crystal & space group & theory & V/N [Å³ per atom] & measured \\
\hline
monoclinic CaScSe₂Te₂Y & P2/m, #10 & PBEsol & 29 & - \\
PtNiS2 & R3m & LDA & 15 & - \\
ω-Ti & - & PBEsol & 16 & Ti (P63/mmc): volume 17.66 Å³/atom (diffraction) \\
monoclinic In₂N₅Sc₂Y & C2/m, #12 & SevenNet-0 (machine-learned potential) & 13 & - \\
InAl2P2As & Imm2 & r2SCAN & 23 & - \\
rhombohedral ordered Cs₂Sn₀.₅Ge₀.₅Cl₆ & R3̄m, #166 & r2SCAN+D3(BJ)-ATM & 30 & - \\
Fe4Ni & C2/m & PET-OMat-S (machine-learned potential) & 11 & - \\
orthorhombic Ag₂CuSn & Pmn2₁, #31 & PET-OMat-S (machine-learned potential) & 18 & - \\
rhombohedral CHf₃N₃Zr & R3m, #160 & PBE & 12 & - \\
cubic ordered AlAs₀.₇₅P₀.₂₅ & P4̄3m, #215 & PBEsol & 22 & - \\
CdZn3S3Te & Cm & BLYP+D3 & 24 & - \\
tetragonal B₂Te₅ & I4/m, #87 & PBE & 28 & - \\
monoclinic ordered Sc₀.₆Al₀.₄N & C2/m, #12 & SevenNet-0+D3(BJ) (machine-learned potential) & 10 & - \\
monoclinic ordered BiSbSe₁.₅Te₀.₅S & Pm, #6 & PET-MAD-S 1.6+D3(BJ) (machine-learned potential) & 28 & - \\
B1 MgO & - & PBE+D3(BJ) & 10 & volume 9.31 Å³/atom (296 K, diffraction) \\
trigonal N₂NbV & P3m1, #156 & PBEsol & 12 & - \\
tetragonal Co₃Ni & P4/mmm, #123 & MEAM (force field) & 11 & - \\
tetragonal HfSiV & P4/nmm, #129 & r2SCAN & 16 & - \\
orthorhombic Hf₂NbSi₄Ti & Pmmm, #47 & PBEsol & 16 & - \\
HfSnSi2O8 & P1 & PBE & 19 & - \\
trigonal Ga₁₂S₅Se₆Te & P31m, #157 & PBE+D3(BJ) & 24 & - \\
orthorhombic CuSe₂ & Pnnm, #58 & PET-OMAD-S (machine-learned potential) & 19 & volume 19.43 Å³/atom (diffraction) \\
tetragonal ordered AlSb₀.₂₅As₀.₅P₀.₂₅ & P4̄2m, #111 & r2SCAN & 24 & - \\
orthorhombic ordered CdS₀.₈Se₀.₂ & Imm2, #44 & r2SCAN & 26 & - \\
cubic CoFe₂O₄ & Fd3̄m, #227 & PBE & 10 & - \\
MgMn6SnGe5 & P-6m2 & PET-OMat-S (machine-learned potential) & 15 & - \\
orthorhombic GeO₄Ti & Cmmm, #65 & WC & 10 & - \\
Mn2CoNi & P4/mmm & PBEsol & 12 & - \\
tetragonal GaInTe₄Zn & I4̄, #82 & rSCAN & 32 & - \\
rhombohedral As₂Se₃ & R3̄m, #166 & LDA & 22 & As2Se3 (P21/c): volume 25.93 Å³/atom (diffraction) \\
triclinic ordered AlP₀.₅As₀.₅ & P1, #1 & r2SCAN & 22 & - \\
trigonal ordered CuIn₀.₅Ga₀.₅O₂ & P3̄m1, #164 & PBEsol & 12 & - \\